First-principles data

crystal; space group; case; functional; remark; result; expt.
WPt2Cu; P4/mmm; -1.5% biaxial strain in the (100) plane; EAM (force field); -; lowest Γ-point phonon frequency excluding acoustic modes (imaginary reported as negative) 73.38 cm^-1; -
wurtz-kesterite copper zinc silicon sulfide; -; +0.75% biaxial strain in the (001) plane; r2SCAN; without LO-TO splitting; highest optical phonon frequency at Γ 504 cm^-1; -
BaSrCdSb₂; Cmc2₁, #36; -; r2SCAN; -; enthalpy of formation -1.09 eV/atom; -
ordered Zn₀.₅Cd₀.₅HOF; Pm, #6; -; mTASK; -; electron effective mass 0.43 m_0; -
LiInS₂ (lithium indium sulfide); I4₁/amd, #141; -; MS2; doubtful: it includes the strain energy of another functional's geometry; enthalpy of formation -0.98 eV/atom; -
InVO4; F-43m; -; r2SCAN; -; mean atomic volume 26.3 Å3/atom; InVO4 (Cmcm): volume 13.53 Å³/atom (diffraction)
MgYIr₂In₂; P3̄m1, #164; -; LDA+SOC; -; computed energy band gap 0.00 eV; -
InAl₂PAs₂; Cm, #8; -; r2SCAN; -; electron effective mass 0.33 m_0; -
Cu4AlGaS6; Cm; +1.2% biaxial strain in the (001) plane; HISS; -; mean atomic volume 18.5 Å3/atom; -
Au₄Si; I4̄2m, #121; -; LDA; -; mean atomic volume 17.3 Å3/atom; -
MgIr₂In; P4/mmm, #123; -; r2SCAN; -; mean atomic volume 15.8 Å3/atom; -
MgF2; Fd-3m; -; r2SCAN; -; mean atomic volume 26.5 Å3/atom; MgF2 (P42/mnm): volume 10.87 Å³/atom (diffraction)
Ba4InGa5Si2; Imm2; -; PET-OMat-S (machine-learned potential); -; mean atomic volume 29.4 Å3/atom; -
L12 Ag₃In; -; +1% uniaxial strain along [111]; PBEsol; "doubtful: the k-mesh, or the interpolation on it, may be too coarse; without LO-TO splitting"; highest optical phonon frequency at Γ 158 cm^-1; -
YGaTe₃; Cmc2₁, #36; -; HSE06+D3(BJ); -; electron effective mass 0.27 m_0; -
Fe₂Ga₂S₅; P3̄m1, #164; +2.4% uniaxial strain along [11-20]; HSE06; not the ground state; magnetization M 0.89 Bohr magnetons per atom; -
Ag₂HgGeTe₄; I4̄2m, #121; -; MACE-MPA-0 (machine-learned potential); -; mean atomic volume 33.6 Å3/atom; -
RhCu₂Ga; P4/mmm, #123; -; MACE-MPA-0 (machine-learned potential); without LO-TO splitting; highest optical phonon frequency at Γ 214 cm^-1; -
Zn2Hg2SSe2Te; Pmm2; -; PBEsol; -; bulk modulus B 56 GPa; -
Mn3Mg2STe4; R3m; -; SevenNet-l3i5 (machine-learned potential); not the ground state; lowest Γ-point phonon frequency excluding acoustic modes (imaginary reported as negative) 25.60 cm^-1; -
ordered Cs₀.₂Rb₀.₈I; Immm, #71; -; HSE06; -; "cell length a 5.312 Å; lattice parameter b 7.537 Å; unit-cell parameter c 26.61 Å; density 3.459 g/cm^3; mean NN distance 3.725 Å; average bond length from I to its 6 closest atoms 3.763 Å"; -
Ga7P3As2Sb2; R3m; +3.6% shear strain between [11-20] and [0001]; HISS; -; computed energy band gap 0.68 eV; -
ordered Zn₀.₇₅Cd₀.₂₅S; P4̄3m, #215; -; LDA; doubtful: it includes the strain energy of another functional's geometry; enthalpy of formation -0.82 eV/atom; -
Ba₂Lu₂O₅; P4/mmm, #123; at 4 GPa; HSE06+BSE; -; refractive index at 589 nm including excitonic effects 2.069; -
ordered Cs₀.₅Rb₀.₅NaTiO₃; Amm2, #38; +2.4% uniaxial strain along [100]; PBEsol; -; "total energy per atom referenced to zero strain 5.227 meV atom⁻¹; longitudinal stress in uniaxial tension (+) or compression (−) 4.586 GPa"; -
Y₄CuZn; P4/mmm, #123; on the lattice of Y4AgZn; r2SCAN; -; lowest Γ-point phonon frequency excluding acoustic modes (imaginary reported as negative) 53.46 cm^-1; -
L12 VPt₃; -; -; r2SCAN; without LO-TO splitting; highest optical phonon frequency at Γ 187 cm^-1; -
Cd2Zn3S2Te3; R3m; -; r²SCAN+D4; -; electron effective mass 0.13 m_0; -
ordered Mg₀.₂Cd₀.₈O; I4̄, #82; -; HSE06; -; mean atomic volume 15.3 Å3/atom; -
HfAu₅; P6̄2m, #189; -; PBEsol; -; bulk modulus B 174 GPa; -
SiH₃I; Cmc2₁, #36; at 4 GPa; MS0; -; computed Eg^dir 4.705 eV; -
PdNiSn₄; P4/mmm, #123; -; r2SCAN; -; lowest Γ-point phonon frequency excluding acoustic modes (imaginary reported as negative) 73.34 cm^-1; -